Calculated properties

Within rigid-ion Morse (force field), Li<sub>2</sub>TiO<sub>3</sub> [Immm, no. 71] is found to have a V/N of 9 Å³/atom. Measurements on Li2TiO3 (C2/c) find a volume of 8.86 Å³/atom (diffraction).
Ag<sub>2</sub>BiPO<sub>6</sub> [R3, no. 146] (uniaxial strain ε = -1.2% along [0001]) was studied in DFT (LDA), where its mean transverse strain ε<sub>trans</sub> equals 0.455 %.
SnSi<sub>4</sub>C [P3m1, no. 156] (+1.6% equibiaxial strain in (0001)) was studied in DFT-PBEsol, where its near-Fermi-level density of states (DOS, window half-width ≈ 0.2 eV) equals 0.231 states/eV per atom, its strain energy E<sub>s</sub> equals 2.962 meV atom⁻¹ and its ⟨σ<sub>∥</sub>⟩ (tension positive) equals 1.825 GPa.
HfZr<sub>2</sub>TiN<sub>4</sub> [Pmm2, no. 25] was studied in MACE-MPA-0 (machine-learned potential) (remark: without LO-TO splitting), where its top zone-centre optical mode equals 522 cm^-1.
Within hybrid DFT (HSE06), Sn<sub>2</sub>Ge<sub>3</sub>Se<sub>3</sub>Te<sub>2</sub> [R3m, no. 160] (uniaxial strain ε = -1.2% along [010]) (remark: doubtful: the step to a band edge, which was taken from another method's bands, may not hold here) is found to have a theoretical lowest direct bandgap of 0.280 eV.
HfNbNi<sub>2</sub> [P4/mmm, no. 123] was studied in SevenNet-l3i5 (machine-learned potential), where its minimum optical phonon frequency ω<sub>min</sub> at the Γ point (imaginary modes negative) equals 75.46 cm^-1.
BaCaTi<sub>2</sub>O<sub>6</sub> [Fm-3m, no. 225] was studied in DFT (r2SCAN), where its V/N equals 12 Å³/atom.
Within MACE-MPA-0 (machine-learned potential), Fe4Ni [Fmmm] (+2% biaxial strain in the (001) plane) is found to have a strain energy E<sub>s</sub> of 9.254 meV atom⁻¹ and a ⟨σ<sub>∥</sub>⟩ (tension positive) of 6.074 GPa.
Within DFT-PBEsol, MnFeNi<sub>2</sub> [P4/mmm, no. 123] is found to have a near-Fermi-level density of states (DOS, window half-width ≈ 0.4 eV) of 0.972 states/eV per atom and a highest spin magnetic moment among all atomic sites of 2.741 μB.
Within hybrid DFT (HSE06), Hf<sub>2</sub>SnGeO<sub>8</sub> [Cmm2, no. 35] is found to have a theoretical lowest direct bandgap of 4.292 eV.
Within DFT-PBEsol, Sc<sub>2</sub>InGaO<sub>6</sub> [R3, no. 146] (-1.2% equibiaxial strain in (0001)) is found to have a strain perpendicular to the (0001) plane of 1.191 %.
Within DFT-PBE, a two-dimensional structure of GaSe (uniaxially strained in-plane by +3%, normal to a shortest lattice vector) (remark: without LO-TO splitting) is found to have a top zone-centre optical mode of 289 cm^-1.
Within DFT (r2SCAN), IrCu<sub>3</sub>Al<sub>8</sub> [C222, no. 21] ((010)-plane biaxial strain: +3%, cell clamped out of plane) (remark: doubtful) is found to have a strain energy E<sub>s</sub> of 21.93 meV atom⁻¹.
Within DFT (r2SCAN), Li<sub>8</sub>HfO<sub>6</sub> [R-3, no. 148] (remark: doubtful: it includes the strain energy of another functional's geometry) is found to have a ΔE<sub>f</sub> of -2.5 eV atom⁻¹.
WS<sub>2</sub> [P6<sub>3</sub>/mmc, no. 194] was studied in PET-MAD-S 1.6+D3(BJ) (machine-learned potential), where its c<sub>44</sub> equals 18.06 GPa and its VRH Poisson's ratio equals 0.233.
Within DFT-PBE, Zn<sub>7</sub>Se<sub>2</sub>Te<sub>5</sub> [R3m, no. 160] (-1.6% equibiaxial strain in (0001)) is found to have a theoretical band-gap energy of 0.5 eV.
Within DFT-PBE, Pb<sub>2</sub>ZrNbO<sub>6</sub> [P4mm, no. 99] (+1.2% equibiaxial strain in (001)) (remark: doubtful: the average over energy may be far from the value at the Fermi level itself, and can even change the other way) is found to have a near-Fermi-level density of states (DOS, window half-width ≈ 0.2 eV) of 0.290 states/eV per atom.
K<sub>2</sub>NiO<sub>2</sub> [I4/mmm, no. 139] (-2.4% equibiaxial strain in (001)) was studied in TASK, where its net spin moment equals 0.4 Bohr magnetons per atom.
Li<sub>7</sub>TaO<sub>6</sub> [R3, no. 146] (uniaxial strain ε = -1% along [0001]) was studied in DFT (LDA), where its mean transverse strain ε<sub>trans</sub> equals 0.306 %.
Within Stillinger-Weber (force field), CdHgS<sub>2</sub> [Cm, no. 8] is found to have a V/N of 25 Å³/atom.
Within DFT-PBE, Cr<sub>3</sub>Si [Pm-3n, no. 223] is found to have a V/N of 11 Å³/atom. Measurements on it find a volume of 11.81 Å³/atom (diffraction).
Zr<sub>2</sub>TiSe<sub>6</sub> [P-3m1, no. 164] was studied in DFT-PBEsol (remark: doubtful: it includes the strain energy of another functional's geometry), where its ΔE<sub>f</sub> equals -1.0 eV atom⁻¹.
Within DFT-PBEsol, WMoN<sub>2</sub> [Pmc2<sub>1</sub>, no. 26] (-1.6% equibiaxial strain in (010)) is found to have a maximum first-shell W–neighbour separation r<sub>max</sub> of 2.171 Å and a strain perpendicular to the (010) plane of 1.505 %.
Within DFT-PBEsol, SrSc<sub>2</sub>HfO<sub>6</sub> [R32, no. 155] is found to have a CBM effective mass of 0.50 m_0.